Computed values

compound	space group	system	method	remark	result	measured
V2RuTa2N5	P3m1	-	PET-OMAD-S (machine-learned potential)	-	lowest optical phonon at the zone centre (negative if imaginary) -194.0 cm⁻¹	-
Ag2InBiCl6	R3	on the lattice of Na2InBiCl6	DFT (r2SCAN)	without LO-TO splitting	top optical phonon 249 cm⁻¹	-
CaZrN2	R-3m	at 12 GPa	DFT (PBEsol)	-	lowest optical phonon at the zone centre (negative if imaginary) 180.2 cm⁻¹	-
ZrSi	Pm-3m	-	DFT-LDA	-	density of states within about 0.2 eV of the Fermi level 1.366 states/eV per atom; mean Fermi velocity 3.251 10⁵ m/s; energy relative to the Cmcm structure 601.9 meV/atom	-
TiZrMgO5	Cmc21	-	DFT-LDA	-	calculated band gap 3.26 eV	-
PbAl3	Pm-3m	-	r2SCAN+rVV10	-	highest zone-centre vibration of the computed cell 213.3 cm⁻¹	-
Cd2SrGe2	I4/mmm	-	DFT-LDA	-	volume 22.6 Å³ per atom	volume 24.18 Å³/atom (diffraction)
MgHgSiGeAs4	I-4	-	AM05	-	mean electron mass 0.03 electron masses	-
Pt3Sb	P63/mmc	-	DFT (PBEsol)	-	volume 16.5 Å³ per atom	-
Al4Pt5W	P4/mmm	-	SevenNet-l3i5 (machine-learned potential)	-	lowest optical phonon at the zone centre (negative if imaginary) 15.00 cm⁻¹	-
Ga2Mg6N	Fm-3m	-	PET-OMAD-S (machine-learned potential)	-	volume 17.6 Å³ per atom	-
glaserite-type V2ScK3O8	-	-	hybrid DFT (HSE06)	-	calculated band gap 4.82 eV	-